compound	symmetry	case	observed	method	result
CuKP₄Zn	Fdd2	-	-	DFT (PBE)	mean atomic volume 19.6 Å³ per atom
TaCo2IrH	P4/mmm	-	-	DFT (r2SCAN)	μ0H_a (r2SCAN, self-consistent) -20.3 T; self-consistent r2SCAN magnetic hardness parameter 0.00; (BH)max upper limit (r2SCAN, self-consistent) 0 kJ/m³; μ_0M (r2SCAN) 0.20 T
As₃Ba₂Mn₂Sb	Imm2	-	-	r²SCAN+rVV10	total magnetic moment per atom 0.00 μ_B/atom
CrFe₃O₆	Cc	-	-	r²SCAN+U	mean atomic volume 10.8 Å³ per atom
Br₆Cs₂Ti	Fm-3m	-	band gap = 1.8 eV (quasi-direct)	GW (G0W0@r²SCAN)	theoretical energy band gap 3.67 eV
AgTi₂Zn	I4/mmm	-	-	DFT (r2SCAN)	mean atomic volume 16.3 Å³ per atom
Ca₂CoNi₂Rh	C2/m	-	-	DFT (r2SCAN)	mean atomic volume 15.9 Å³ per atom
GaRh₂Zr₆	I4/mcm	no spin	-	DFT (r2SCAN)	mass density 7.66 g/cm³; cohesion energy 5.87 eV/atom; DOS(EF) 0.732 per eV per atom
BCsF₄	I4₁/amd	-	BCsF4 (Pnma): volume = 18.12 Å³/atom (diffraction)	DFT (r2SCAN)	mean atomic volume 17.0 Å³ per atom
Li7PaO6	R3	-	-	DFT (r2SCAN)	total magnetic moment per atom 0.00 μ_B/atom
AlSc₂Si₂	Pbam	-	-	DFT (r2SCAN)	mean atomic volume 17.6 Å³ per atom
AgRh₃Zr₈	P4/mmm	-	-	DFT (r2SCAN)	mass density 8.01 g/cm³; energy above the lowest-energy combination of other phases 0 meV per atom; cohesion energy 5.86 eV/atom; DOS(EF) 0.65 per eV per atom